First-principles data

At the TM level, Sc4PSe3 in #221 (-2% biaxial strain in the (111) plane) shows a volume of 19.3 Å³/atom. According to SG4, K6O2S in #162 (at 3 GPa) has a volume of 26.5 Å³/atom. At the HISS+SOC level, CsLi2Br3 in #115 shows a volume of 29.8 Å³/atom. At the PET-MAD-S 1.6 (machine-learned potential) level, Ti2VCu in #131 shows a volume of 14.4 Å³/atom. As measured, unstrained SrBi2O6 (P-31m) has a volume of 15.77 Å³/atom (diffraction). At the DFT (r2SCAN) level, SrBi2O6 in #162 (+1.5% biaxial strain in the (10-10) plane) shows a volume of 16.3 Å³/atom. According to r²SCAN+D3(BJ)-ATM, Sc4Se3O4 in #38 has a volume of 15.2 Å³/atom. In the lab, unstrained YVO4 (I41/amd) shows a volume of 13.28 Å³/atom (diffraction). At the PBEsol+U level, zircon-type yttrium orthovanadate (-3% biaxial strain in the (001) plane) shows a volume of 12.7 Å³/atom. According to r²SCAN+D3(BJ), LiS8 in #2 (at 1.5 GPa) has a volume of 19.7 Å³/atom. According to MACE-MPA-0 (machine-learned potential), La2RhSe in R-3m has a volume of 28.3 Å³/atom. At the MS-B86bl level, ScCo4Zn in #216 shows a volume of 12.9 Å³/atom. According to DFT (PBEsol), InGa5P5Sb in #156 has a volume of 22.3 Å³/atom. According to r²SCAN+rVV10, ordered PdAl0.25Ga0.75 in #229 has a volume of 14.3 Å³/atom. According to rVV10, xenon (Xe) in #223 has a volume of 57.6 Å³/atom. At the DFT (LDA) level, Pd2Ga2Al in #164 shows a volume of 15.5 Å³/atom. According to optB88-vdW, Au3GeBi2 in I4/mmm has a volume of 25.1 Å³/atom. In experiments on unstrained AlN (P63mc), the volume is 10.43 Å³/atom (diffraction). According to MACE-MPA-0 (machine-learned potential), aluminum nitride (AlN) in #216 (-1% uniaxial strain along [111]) has a volume of 10.6 Å³/atom.